Ru4CoAu4 (I4/mmm) was studied in HISS (remark: doubtful), where its volume equals 16 A^3/atom.
TaAg3 (Fm-3m) was studied in r2SCAN, where its volume equals 17 A^3/atom.
Within r²SCAN+D3(BJ), Zr2Se3Te (C2/m) (+1% uniaxial strain along [010]) is found to have a volume of 27 A^3/atom.
Within rVV10, C4Cl4S3 (P-1) (at 1.5 GPa) is found to have a volume of 19 A^3/atom. When C4Cl4S3 (P-1) at ambient pressure is measured, the volume is 21.18 Å³/atom (180 K, diffraction).
Within PBEsol, potassium hexafluorostannate(IV) (P-3m1) is found to have a volume of 15 A^3/atom.
Within PET-OMat-S (machine-learned potential), CuAlTe2 (I-42d) (+0.8% uniaxial strain along [100]) is found to have a volume of 28 A^3/atom.
TaCr7 (I4/mmm) (at 6 GPa) was studied in r2SCAN, where its volume equals 12 A^3/atom.
Ta4Ir5P5 (I-4) was studied in r2SCAN, where its volume equals 18 A^3/atom.
Within r2SCAN, MgCd3STe3 (R3m) is found to have a volume of 32 A^3/atom.
Within HSE06+D3, Sb2Ga2SSe5 (Cm) is found to have a volume of 25 A^3/atom.
IrAg2CuAl4 (P3m1) ((0001) biaxial strain, ε = +1.5%) was studied in r2SCAN, where its volume equals 16 A^3/atom.
Co2CuAl (P4/mmm) was studied in MACE-MPA-0 (machine-learned potential), where its volume equals 12 A^3/atom.
Within PBEsol, Rh3Co4Pt (Pmm2) is found to have a volume of 12 A^3/atom.
Ca4Zr3O10 (I4/mmm) was studied in HSE06, where its volume equals 14 A^3/atom.
CaPdAs (P-6m2) was studied in PBEsol, where its volume equals 21 A^3/atom.
Within PBEsol, Ba2HgSbBi (Cmc2_1) ((001) biaxial strain, ε = -0.75%) is found to have a volume of 37 A^3/atom.
Sc3Se2S (Immm) was studied in PBEsol, where its volume equals 19 A^3/atom.
strontium iodide (R-3m) was studied in HSE06+D3, where its volume equals 47 A^3/atom. In the lab, SrI2 (Pbca) shows a volume of 41.45 Å³/atom (diffraction).
Within SOGGA, MgCdSe2 (Amm2) ((100) biaxial strain, ε = +1%) is found to have a volume of 28 A^3/atom.
HgInGa4Te8 (P-42m) was studied in BEEF-vdW, where its volume equals 35 A^3/atom.
Ti6MoCu (I4/mmm) was studied in r²SCAN+SOC, where its volume equals 16 A^3/atom.
Within HSE06, aluminum antimonate (Cmcm) is found to have a volume of 12 A^3/atom.
Within r²SCAN+D3(BJ), C16H14IN3S2 (P1) is found to have a volume of 11 A^3/atom.
Within PET-OMat-S (machine-learned potential), NiAgSn8 (C222) is found to have a volume of 25 A^3/atom.
Pb5ZnSTe5 (P3m1) was studied in r²SCAN+SOC, where its volume equals 41 A^3/atom.
Within PBEsol, silver metavanadate (R-3) is found to have a volume of 12 A^3/atom. When AgVO3 (C2/c) is measured, the volume is 14.08 Å³/atom (diffraction).
Within HSE06+D3(BJ), C2N2Se (Cmce) (at 8 GPa) is found to have a volume of 15 A^3/atom. In experiments on C2N2Se (Pbca) at ambient pressure, the volume is 18.94 Å³/atom (200 K, diffraction).
Within HSE06, TiNb2Pb (P4_2/mmc) is found to have a volume of 19 A^3/atom.
Within r2SCAN, Ga5BN5P (Cm) is found to have a volume of 12 A^3/atom.
Within SevenNet-0 (machine-learned potential), MoPdTe4 (P2_1/c) is found to have a volume of 25 A^3/atom.
HfZrNbSb (I4/mmm) was studied in HISS, where its volume equals 21 A^3/atom.
Within r2SCAN, BePb3S4 (I-42m) is found to have a volume of 29 A^3/atom.